Computed values

When Ta$_{2}$LaCeTe$_{2}$ (P4mm) is calculated with SevenNet-l3i5 (machine-learned potential), the mean atomic volume is 30 Å³/atom.
When Al$_{4}$TeSe$_{2}$S (P3m1) is calculated with PET-MAD-S 1.6+D3(BJ) (machine-learned potential), the mean atomic volume is 25 Å³/atom.
When Li2MnF5 (C2/c) (+1% uniaxial strain along [010]) is calculated with CHGNet 0.3.0 (machine-learned potential) (remark: not the ground state), the mean atomic volume is 11 Å³/atom. Experiment gives unstrained Li2MnF5 (C2/c) a volume of 10.62 Å³/atom (diffraction).
We ran PBE on silica (SiO$_{2}$) (Fd-3m) and found that its mean atomic volume is 17 Å³/atom. As measured, it has a volume of 15.04 Å³/atom (diffraction).
We ran PBEsol on In$_{3}$P$_{2}$As (Cm) (Cm ordering, 39% unlike pairs) and found that its mean atomic volume is 26 Å³/atom.
When AlScY$_{2}$O$_{6}$ (P-6m2) (under an applied pressure of 9 GPa) is calculated with AM05, the mean atomic volume is 12 Å³/atom.
We ran SevenNet-0 (machine-learned potential) on ordered Hf$_{0.6}$Zr$_{0.4}$O$_{2}$ (R-3m) (under an applied pressure of 16 GPa) and found that its mean atomic volume is 10 Å³/atom.
When Ba2WTeO8 (I-4) is calculated with PBEsol, the mean atomic volume is 17 Å³/atom.